DFT results

| formula | symmetry | system | theory | remark | result | expt. |
|---|---|---|---|---|---|---|
| Ti₂TaAl₃ | P3̄m1 | - | r2SCAN | - | resistivity from phonons at 300 K (in the basal plane) 42.31 μΩ cm; resistivity from phonons at 300 K (along c) 31.09 μΩ cm; electron-phonon coupling constant λ 0.421; electrons' mean free path at 300 K 4.429 nm | - |
| HfCu2Si2 | I4/mmm | - | r2SCAN | - | resistivity from phonons at 300 K (in the basal plane) 24.12 μΩ cm; resistivity from phonons at 300 K (along c) 33.20 μΩ cm; electron-phonon coupling constant λ 0.291; electrons' mean free path at 300 K 13.03 nm | - |
| Zr₂CN | I4₁/amd | - | r2SCAN | - | resistivity from phonons at 300 K (in the basal plane) 12.07 μΩ cm; resistivity from phonons at 300 K (along c) 19.12 μΩ cm; electron-phonon coupling constant λ 0.436; electrons' mean free path at 300 K 9.316 nm | - |
| HfAgGa₂ | P4/mmm | - | PBEsol | - | resistivity from phonons at 300 K (in the basal plane) 16.57 μΩ cm; resistivity from phonons at 300 K (along c) 10.88 μΩ cm; electron-phonon coupling constant λ 0.306; electrons' mean free path at 300 K 10.99 nm | - |
| Ti₂Si | P4/nmm | - | r2SCAN | - | resistivity from phonons at 300 K (in the basal plane) 38.01 μΩ cm; resistivity from phonons at 300 K (along c) 75.43 μΩ cm; electron-phonon coupling constant λ 0.544; electrons' mean free path at 300 K 3.077 nm | - |
| ZrIr₂Li | P4/mmm | lattice parameters set to ZrIr₂Zn values | PBEsol | - | resistivity from phonons at 300 K (in the basal plane) 17.02 μΩ cm; resistivity from phonons at 300 K (along c) 36.41 μΩ cm; electron-phonon coupling constant λ 0.524; electrons' mean free path at 300 K 6.589 nm | - |
| Ir₂Rh₃Al₅ | P4/mmm | - | r2SCAN | - | resistivity from phonons at 300 K (in the basal plane) 5.551 μΩ cm; resistivity from phonons at 300 K (along c) 5.522 μΩ cm; electron-phonon coupling constant λ 0.156; electrons' mean free path at 300 K 59.51 nm | - |
| Mo2VC2 | R-3m | - | r2SCAN | - | resistivity from phonons at 300 K (in the basal plane) 24.49 μΩ cm; resistivity from phonons at 300 K (along c) 50.34 μΩ cm; electron-phonon coupling constant λ 0.694; electrons' mean free path at 300 K 3.360 nm | - |
| PdMg₅ | P6̄2m | - | PBEsol | - | resistivity from phonons at 300 K (in the basal plane) 6.553 μΩ cm; resistivity from phonons at 300 K (along c) 5.909 μΩ cm; electron-phonon coupling constant λ 0.254; electrons' mean free path at 300 K 17.60 nm | - |
| ScHfZnCd | P4mm | - | r2SCAN | - | resistivity from phonons at 300 K (in the basal plane) 44.85 μΩ cm; resistivity from phonons at 300 K (along c) 50.30 μΩ cm; electron-phonon coupling constant λ 0.372; electrons' mean free path at 300 K 4.270 nm | - |
| W3Ta2C5 | P-6m2 | on the lattice of W3Mo2C5 | r2SCAN | - | resistivity from phonons at 300 K (in the basal plane) 19.58 μΩ cm; resistivity from phonons at 300 K (along c) 108.4 μΩ cm; electron-phonon coupling constant λ 0.480; electrons' mean free path at 300 K 4.959 nm | - |
| Pd₅InSb | P4/mmm | - | r2SCAN | - | resistivity from phonons at 300 K (in the basal plane) 16.03 μΩ cm; resistivity from phonons at 300 K (along c) 11.40 μΩ cm; electron-phonon coupling constant λ 0.136; electrons' mean free path at 300 K 24.90 nm | - |
| Ta₂Mo₃N₅ | P6̄m2 | - | r2SCAN | - | resistivity from phonons at 300 K (in the basal plane) 57.00 μΩ cm; resistivity from phonons at 300 K (along c) 57.18 μΩ cm; electron-phonon coupling constant λ 1.276; electrons' mean free path at 300 K 2.283 nm | - |
| LaCo2B2 | I4/mmm | at 12 GPa | PBEsol | - | resistivity from phonons at 300 K (in the basal plane) 21.28 μΩ cm; resistivity from phonons at 300 K (along c) 10.64 μΩ cm; electron-phonon coupling constant λ 0.308; electrons' mean free path at 300 K 8.623 nm | LaCo2B2 (I4/mmm) at ambient pressure: resistivity = 70 μΩ cm (polycrystal, 300 K, DC four-probe) |
| NbTi₂Mo₅ | I4/mmm | - | r2SCAN | - | resistivity from phonons at 300 K (in the basal plane) 11.64 μΩ cm; resistivity from phonons at 300 K (along c) 11.26 μΩ cm; electron-phonon coupling constant λ 0.604; electrons' mean free path at 300 K 5.713 nm | - |
| YRhCuSi₂ | I4̄m2 | lattice parameters set to YAuCuSi₂ values | r2SCAN | - | resistivity from phonons at 300 K (in the basal plane) 38.63 μΩ cm; resistivity from phonons at 300 K (along c) 20.54 μΩ cm; electron-phonon coupling constant λ 0.540; electrons' mean free path at 300 K 4.356 nm | - |
| TiAu₅ | P6̄2m | - | r2SCAN | - | resistivity from phonons at 300 K (in the basal plane) 30.07 μΩ cm; resistivity from phonons at 300 K (along c) 26.05 μΩ cm; electrons' mean free path at 300 K 5.098 nm | - |
| Ru7Ir | P-6m2 | - | r2SCAN | - | resistivity from phonons at 300 K (in the basal plane) 7.477 μΩ cm; resistivity from phonons at 300 K (along c) 8.147 μΩ cm; electron-phonon coupling constant λ 0.447; electrons' mean free path at 300 K 7.674 nm | - |
| Al2ScPd3 | P4/mmm | - | r2SCAN | - | resistivity from phonons at 300 K (in the basal plane) 12.02 μΩ cm; resistivity from phonons at 300 K (along c) 16.42 μΩ cm; electron-phonon coupling constant λ 0.454; electrons' mean free path at 300 K 10.87 nm | - |
| BaSrAuGa | R3m | lattice parameters set to BaSrIrGa values | r2SCAN | - | resistivity from phonons at 300 K (in the basal plane) 93.20 μΩ cm; resistivity from phonons at 300 K (along c) 417.6 μΩ cm; electron-phonon coupling constant λ 0.543; electrons' mean free path at 300 K 2.542 nm | - |
| Ba₅Mg | P4/mmm | - | PBEsol | doubtful | resistivity from phonons at 300 K (in the basal plane) 104.0 μΩ cm; resistivity from phonons at 300 K (along c) 261.0 μΩ cm; electron-phonon coupling constant λ 0.536; electrons' mean free path at 300 K 2.282 nm | - |
| AgNi₂In | P6₃/mmc | - | r2SCAN | - | resistivity from phonons at 300 K (in the basal plane) 12.91 μΩ cm; resistivity from phonons at 300 K (along c) 11.44 μΩ cm; electron-phonon coupling constant λ 0.302; electrons' mean free path at 300 K 8.772 nm | - |
| TaAu₅ | P4/mmm | - | r2SCAN | doubtful | resistivity from phonons at 300 K (in the basal plane) 11.55 μΩ cm; resistivity from phonons at 300 K (along c) 18.85 μΩ cm; electron-phonon coupling constant λ 0.425 | - |
| SrSnP | P4/nmm | - | r2SCAN | - | resistivity from phonons at 300 K (in the basal plane) 35.00 μΩ cm; resistivity from phonons at 300 K (along c) 205.5 μΩ cm; electron-phonon coupling constant λ 0.625; electrons' mean free path at 300 K 5.615 nm | electron–phonon coupling constant = 0.55 (tetragonal CaGaN type, single crystal, by McMillan's formula, heat capacity with inverted McMillan formula) |
| LaNiZnGe₂ | I4̄m2 | lattice parameters set to LaPdZnGe₂ values | PBEsol | - | resistivity from phonons at 300 K (in the basal plane) 29.26 μΩ cm; resistivity from phonons at 300 K (along c) 39.00 μΩ cm; electron-phonon coupling constant λ 0.371; electrons' mean free path at 300 K 7.125 nm | - |
| B3N2As | P3m1 | - | PBEsol | - | resistivity from phonons at 300 K (in the basal plane) 14.20 μΩ cm; resistivity from phonons at 300 K (along c) 25.05 μΩ cm; electron-phonon coupling constant λ 0.423; electrons' mean free path at 300 K 11.57 nm | - |
| Mg₄LiAg₂ | R3̄m | - | r2SCAN | - | resistivity from phonons at 300 K (in the basal plane) 5.930 μΩ cm; resistivity from phonons at 300 K (along c) 12.43 μΩ cm; electron-phonon coupling constant λ 0.272; electrons' mean free path at 300 K 18.77 nm | - |
| Nb₄W₂Mo₃ | P3̄m1 | - | r2SCAN | - | resistivity from phonons at 300 K (in the basal plane) 4.781 μΩ cm; resistivity from phonons at 300 K (along c) 5.773 μΩ cm; electron-phonon coupling constant λ 0.237; electrons' mean free path at 300 K 17.43 nm | - |
| VTa₂B₂ | P4/mbm | lattice parameters set to VMo₂B₂ values | r2SCAN | - | resistivity from phonons at 300 K (in the basal plane) 8.122 μΩ cm; resistivity from phonons at 300 K (along c) 5.473 μΩ cm; electron-phonon coupling constant λ 0.151; electrons' mean free path at 300 K 21.07 nm | - |
| ZrNbSi2As2 | P4mm | on the lattice of TiNbSi2As2 | r2SCAN | - | resistivity from phonons at 300 K (in the basal plane) 14.88 μΩ cm; resistivity from phonons at 300 K (along c) 57.83 μΩ cm; electron-phonon coupling constant λ 0.323; electrons' mean free path at 300 K 11.12 nm | - |
| IrCuMg₄ | P4/mmm | lattice parameters set to IrCuIn₄ values | r2SCAN | - | resistivity from phonons at 300 K (in the basal plane) 7.312 μΩ cm; resistivity from phonons at 300 K (along c) 7.659 μΩ cm; electron-phonon coupling constant λ 0.216; electrons' mean free path at 300 K 21.09 nm | - |
| YPt₂Al | R3̄m | - | r2SCAN | - | resistivity from phonons at 300 K (in the basal plane) 11.28 μΩ cm; resistivity from phonons at 300 K (along c) 24.76 μΩ cm; electron-phonon coupling constant λ 0.422; electrons' mean free path at 300 K 8.270 nm | - |